tetragonal HfZr2SiO8 [P-42m, #111] / GGA-PBEsol (remark: without LO-TO splitting) / highest phonon wavenumber at q = 0 (without LO–TO splitting): 803 cm-1
RbK3Na2P2 [P3m1], on the lattice of RbK3Na2As2 / HSE / minimum optical phonon frequency ω_min at the Γ point (imaginary modes negative): 57.91 cm-1
rhombohedral Ga3Al4P6Sb [R3m, #160] / HSEsol+SOC (remark: doubtful: the gap is so narrow that the bands may be crossed or inverted) / calculated band gap E_g: 0.1 eV
Ba2Sr3Pd [Immm] / AM05 (remark: doubtful: it includes the strain energy of another functional's geometry) / formation energy from the elements: -0.2 eV atom⁻¹
trigonal InGa2PSb2 [P3m1, #156], at 2 GPa / r²SCAN / lattice parameter a: 4.224 Å / c lattice constant: 10.48 Å / density: 5.423 g/cc / average nearest-neighbor distance: 2.524 Å / shortest center-to-vertex distance in the Sb coordination polyhedron: 2.606 Å / longest Sb–X distance (X = first-shell neighbor): 2.773 Å
trigonal silver aluminum selenide [P3m1, #156], -1.5% uniaxial strain along [1-100] / GGA-PBEsol / strain energy E_s: 1.261 meV atom⁻¹ / σ (uniaxial, tension positive): -1.279 GPa
tetragonal TaAuPtNi [I-4m2, #119] / r²SCAN / formation energy from the elements: -0.3 eV atom⁻¹
tetragonal SrPdSi3 [I4mm, #107] / r²SCAN / formation energy from the elements: -0.5 eV atom⁻¹
Pb5Sb2OTe [P4/mmm] / HSE (remark: without LO-TO splitting) / highest phonon wavenumber at q = 0 (without LO–TO splitting): 156 cm-1
hexagonal RbBaAs [P63/mmc, #194], on the lattice of KBaAs / HSE / calculated E_g^dir: 1.456 eV
tetragonal ScTiPt2 [P4/mmm, #123], on the lattice of ScTiNi2 / r²SCAN / electronic density of states near the Fermi level (within about 0.2 eV): 0.951 states/eV per atom / Fermi-surface average of v_F: 4.585 10⁵ m/s / direction-averaged Drude plasma frequency: 6.638 eV / ω_p (basal plane): 6.925 eV / intraband plasma frequency ω_p (E ∥ c): 6.024 eV / ρ × λ (directional average): 6.108 10⁻¹⁶ Ω m²
tetragonal BaGa4Si3 [P4/mmm, #123] / r²SCAN / formation energy from the elements: -0.1 eV atom⁻¹
tetragonal YAgOSe [P4/nmm, #129] / r²SCAN / calculated E_g^dir: 1.521 eV
trigonal GaAl5PAs5 [P3m1, #156], +1.2% biaxial strain in the (0001) plane / DD-r2SCANH / calculated band gap E_g: 2.2 eV
tetragonal ordered AlP0.4As0.6 [I-4m2, #119], +2% biaxial strain in the (110) plane, other dimensions held / MGGAC / calculated band gap E_g: 2.2 eV
MgP4 [P21/c] / TPSS / V/N: 20 A^3/atom; vs measured: volume = 19.46 Å³/atom (diffraction)